Calculated properties

Fr2AlSb2 (C2/c), neutral Al-on-Sb antisite, 30-atom cell by r²SCAN+D3(BJ)-ATM -> density of states within about 0.4 eV of the Fermi energy 0.543 states/eV per atom
Ti2Pd2InSb (No. 43), Sn incorporated on the In sublattice (SnIn), sublattice concentration 1/4 by r²SCAN+D3(BJ)-ATM -> computed largest spacing between adjacent energy levels near the Fermi level 0.542 eV, computed HOMO-LUMO energy gap ΔEHL 0.000 eV
HfZrN2 (P-6m2) by DFT (PBEsol) -> K0 274 GPa
tetragonal PbTiO3 (P4mm), P substituting for Ti, 1 in 8 by r2SCAN meta-GGA -> lattice parameter a 3.807 Å, unit cell dimension c 4.499 Å, average distance from the dopant site to its 5 nearest neighbors 1.685 Å, per-atom volume change ΔV/V0 -1.554 %
HfPd2In (P4/mmm), neutral Pd vacancy, 32-atom cell by r2SCAN meta-GGA -> mean outward displacement of first-shell atoms from the defect site -0.043 Å, maximum host-atom displacement Δr_max 0.096 Å
WP (P-6m2) by r2SCAN meta-GGA -> atomic volume 14.5 Å3/atom [experiment: WP (Pnma): volume = 14.39 Å³/atom (diffraction)]
SnSO (No. 198) by WC (remark: doubtful) -> k (589 nm) 0.675
NbWMoSe6 (No. 8), Bi incorporated on the Se sublattice (BiSe) (site 3 of 6), sublattice concentration 1/18 by r²SCAN+SOC (remark: doubtful: it includes the strain energy of another functional's geometry) -> ΔE_sub 2.15 eV
Ag2HgSnS2Se2 (No. 1) by GAM -> atomic volume 29.1 Å3/atom
HfCo6Ge4Si2 (No. 149), Pb incorporated on the Ge sublattice (PbGe) (site 1 of 3), sublattice concentration 1/12 by r²SCAN+rVV10 -> ΔE_sub 2.94 eV
MgZn6Se5Te2 (No. 160), neutral Se vacancy (VSe) (site 1 of 5), 42-site supercell by HSE06 hybrid DFT -> mean outward displacement of first-shell atoms from the defect site -0.021 Å, maximum host-atom displacement Δr_max 0.890 Å
Mo2CrRuN4 (P-3m1) by r2SCAN meta-GGA -> lattice parameter a 2.835 Å, unit cell dimension c 10.92 Å
L21 Co2FeSi, Mg incorporated on the Si sublattice (MgSi), sublattice concentration 1/8 by r2SCAN meta-GGA -> total spin moment ms of the cell 46 μ_B, largest local magnetic moment (spin contribution) 3.052 μ_B
TiPt3Se8 (P-3m1), neutral Se-on-Pt antisite (site 2 of 2), 36-atom cell, from the pure elements by SevenNet-0 (machine-learned potential) (remark: doubtful: it includes the strain energy of another functional's geometry) -> energy of formation 1.89 eV
Ti2Fe3As2 (No. 160), neutral Ti vacancy (VTi) (11-fold site), 28-site supercell by r2SCAN meta-GGA (remark: doubtful: the moment doesn't fit the electron count, so bands are partly filled on this k-mesh) -> total spin moment ms of the cell 16.57 μ_B, largest local magnetic moment (spin contribution) 2.541 μ_B
(110) AgCu3 surface (No. 123), 5.7 Å thick film by HSE03 (remark: doubtful) -> density of states within about 0.2 eV of the Fermi energy 0.343 states/eV per atom
Mg7Sn (No. 139) by DFT (PBEsol) (remark: without LO-TO splitting) -> maximum zone-center phonon frequency (no LO-TO splitting) 240 1/cm
(001) Rb2MoO2S2 surface (No. 15), 12.7 Å thick film by optB88-vdW (remark: doubtful: it includes the strain energy of another functional's geometry) -> surface energy 0.27 J m-2
RuPdGa2 (Fm-3m), (110) surface, 10.7 Å film by r2SCAN meta-GGA -> electron work function 4.85 eV
In2Al4As3Sb3 (P1), P substituting for As (next to 3 Al and 1 In), 1 in 6 by HSE06 hybrid DFT -> ΔE_sub 0.07 eV
NiAs-type magnesium selenide, neutral Se self-interstitial (Se_{i}), 36-atom simulation cell, Se-rich chemical potentials by HSE06 hybrid DFT (remark: doubtful: it includes the strain energy of another functional's geometry) -> energy of formation 2.31 eV
MgSn3Zn2O6 (No. 8), neutral Sn vacancy (VSn) (site 3 of 3), 24-site supercell by HSEsol -> computed largest spacing between adjacent energy levels near the Fermi level 1.834 eV, computed HOMO-LUMO energy gap ΔEHL 0.985 eV
(0001) SrAg2S2 surface (No. 164), 20.7 Å thick film by DFT-LDA (remark: doubtful: it includes the strain energy of another functional's geometry) -> surface energy 0.47 J m-2
MgLi2SiS4 (No. 121) by HSE06 hybrid DFT -> average electron effective mass 0.51 m0
(100) Co2PdNi surface (No. 119), 7.3 Å thick film by HSE06 hybrid DFT (remark: doubtful: the cells may be in different spin or electronic states, so their differences needn't come from the stated change) -> density of states within about 0.2 eV of the Fermi energy 0.228 states/eV per atom, spin polarisation in the vicinity of the Fermi level -26.20 %, largest local magnetic moment (spin contribution) 2.416 μ_B
Ga2PbBr6 (R3), neutral Br vacancy (site 2 of 2), 36-atom cell by DD-PBE0 -> computed HOMO-LUMO energy gap ΔEHL 2.123 eV, total spin moment ms of the cell 1 μ_B, largest local magnetic moment (spin contribution) 0.231 μ_B
La4GePTe2 (No. 10), S incorporated on the P sublattice (SP), sublattice concentration 1/4 by HSE06 hybrid DFT -> density of states within about 0.4 eV of the Fermi energy 0.295 states/eV per atom
(100) BaPd2Sn2 surface (No. 129), 4.7 Å thick film by DFT (PBEsol) -> density of states within about 0.2 eV of the Fermi energy 0.629 states/eV per atom
In6AlGaPtO8 (F-43m) by HISS+SOC -> average electron effective mass 0.23 m0
(11-20) CsPbTlBr6 surface (No. 149), 7.5 Å thick film by HSEsol+SOC -> E_vac − E_VBM 7.30 eV
Ag3CuIn4Te8 (No. 81), Ge incorporated on the In sublattice (GeIn) (site 2 of 3), sublattice concentration 1/8 by DFT (PBEsol) -> ΔE_sub 1.14 eV
MgZn2P2 (No. 164) by HSE06 hybrid DFT -> atomic volume 17.5 Å3/atom